DFT results

When Cd2ZnS2Te (P3m1) (-1.5% uniaxial strain along [1-100]) is calculated with PET-OMat-S (machine-learned potential), the cell volume per atom is 27 A^3/atom. We ran SevenNet-l3i5 (machine-learned potential) on strontium tetrasulfide (SrS4) (C2/c) and found that its ΔHf is -0.6 eV atom⁻¹. When Cu3Ni2AgIn2 (R3m) is calculated with BEEF-vdW, the D(E) averaged from about 0.2 eV below to about 0.2 eV above EF is 0.461 states/eV per atom. When Ca2Au3Ga (R-3m) is calculated with HSE06, the computed band-gap energy is 0.0 eV. We ran PBEsol on Ti5Ni2Si2Ge2 (P3m1) and found that its D(E) averaged from about 0.4 eV below to about 0.4 eV above EF is 0.971 states/eV per atom. We ran PBEsol on In5AlGa2PAs7 (Pm) (-4.5% biaxial strain in the (100) plane) and found that its E_strained − E_unstrained is 40.03 meV per atom and its mean in-plane stress σ∥ (positive = tensile) is -5.543 GPa. When LiAgCrO4 (I-4) ([001] axis strained uniaxially by +1.2%) is calculated with G0W0+BSE, the binding energy of the lowest Q = 0 exciton is 1.433 eV, the E_opt (first bright exciton) is 3.254 eV, the optical absorption threshold at 10 per micron is 3.335 eV, the optical reflectance for 589 nm light is 10.17 % and the refractive index n (λ = 589 nm) is 1.937. When UGeS (P4/nmm) is calculated with rVV10, the ΔHf is -1.1 eV atom⁻¹. When Zr4Cu3 (I4/mmm) (keeping the Ti4Cu3 lattice) is calculated with r2SCAN, the computed band-gap energy is 0.0 eV. When Ti2W2CoAl7 (Imm2) is calculated with EAM (force field) (remark: without LO-TO splitting), the ω_max(Γ) is 298 cm-1. When PdF2-type nickel difluoride (Pa-3) is calculated with r2SCAN, the ΔHf is -2.2 eV atom⁻¹. Experiment gives NiF2 (P42/mnm) a formation enthalpy of -157.2 kcal/mol (298 K). When PbCd4Se5 (I4/mmm) is calculated with PBEsol, the cell volume per atom is 24 A^3/atom. When MnNiGe (P6_3/mmc) (up-down-up-down spin configuration) is calculated with PBEsol, the computed band-gap energy is 0.0 eV. When SbN9 (R-3) (at 1 gigapascals) is calculated with r²SCAN+D3(BJ), the median energy of optical transitions is 5.783 eV. When C22H15F2O6P (P1) is calculated with HSE06+D3(BJ), the computed band-gap energy is 4.6 eV. We ran rev-vdW-DF2 on Ti2NbMoS8 (Pmm2) and found that its cell volume per atom is 19 A^3/atom. We ran r²SCAN+rVV10 on alpha-tin(II) selenide (Pnma) and found that its bulk modulus K is 29 GPa. In experiments on it, the bulk modulus is 31 GPa (isothermal). When TiMo5Al2 (P-4m2) is calculated with EAM (force field), the wavenumber of the lowest-lying optical phonon at the Brillouin zone centre (negative if imaginary) is 145.4 cm-1. We ran SCAN on In2AlAs2Sb (P-3m1) (remark: doubtful: it includes the strain energy of another functional's geometry) and found that its ΔHf is -0.1 eV atom⁻¹. When CuSiO3 (Pmma) (-0.8% biaxial strain in the (001) plane) is calculated with rev-vdW-DF2 (remark: not the ground state; doubtful: the gap is so narrow that the bands may be inverted), the hole effective mass (harmonic mean over directions) is 2.276 m0. We ran r2SCAN on ScVIr6 (P4/mmm) and found that its D(E) averaged from about 0.2 eV below to about 0.2 eV above EF is 0.726 states/eV per atom. We ran r2SCAN on Al5Ga3N6Sb2 (Cm) and found that its ΔHf is -0.5 eV atom⁻¹. When Sc2PtAl4Si2 (I4/mmm) is calculated with PBEsol, the ΔHf is -0.7 eV atom⁻¹. When Mn5Ir4 (I4/mmm) is calculated with r2SCAN (remark: not the ground state), the D(E) averaged from about 0.2 eV below to about 0.2 eV above EF is 0.769 states/eV per atom, the degree of spin polarisation around EF is 38.79 % and the maximum spin magnetic moment on a single atom is 2.994 μB. We ran r2SCAN on Sr6AgIn (I4/mmm) (+1.5% uniaxial strain along [110], other dimensions held) and found that its D(E) averaged from about 0.2 eV below to about 0.2 eV above EF is 0.963 states/eV per atom, its E_strained − E_unstrained is 0.671 meV per atom and its applied uniaxial stress (σ > 0 for tension) is 0.451 GPa. We ran r²SCAN+SOC on C4H7BrINTe2 (Cc) ([001] axis strained uniaxially by +1%) (remark: doubtful) and found that its me* is 3.92 m0. We ran r2SCAN on Ta3W2Mo3 (Pmmm) and found that its maximum first-shell bond length around molybdenum is 2.793 angstrom. We ran HSE06 on K2Li4Ac2BiSb3 (Cm) (on the lattice of Rb2Li4Ac2BiSb3) and found that its computed lowest direct bandgap is 1.103 eV. When CmO2 (Fm-3m) is calculated with rMS-RPBEl, the total magnetic moment per atom is 2.0 μB/atom. We ran PBE0 on SnTeS4 (P-1) (ordered P-1 structure with 58% unlike-atom pairs) (remark: doubtful: it includes the strain energy of another functional's geometry) and found that its E − E(C2/m ordering) is -8.993 meV per atom. When silver gallium diselenide (AgGaSe2) (P4_2/m) is calculated with WC, the computed lowest direct bandgap is 2.673 eV. Experiment gives AgGaSe2 (chalcopyrite, I-42d) a band gap of 1.85 eV. We ran PBEsol on Pt2Pb3 (P-3m1) (remark: without LO-TO splitting) and found that its ω_max(Γ) is 119 cm-1.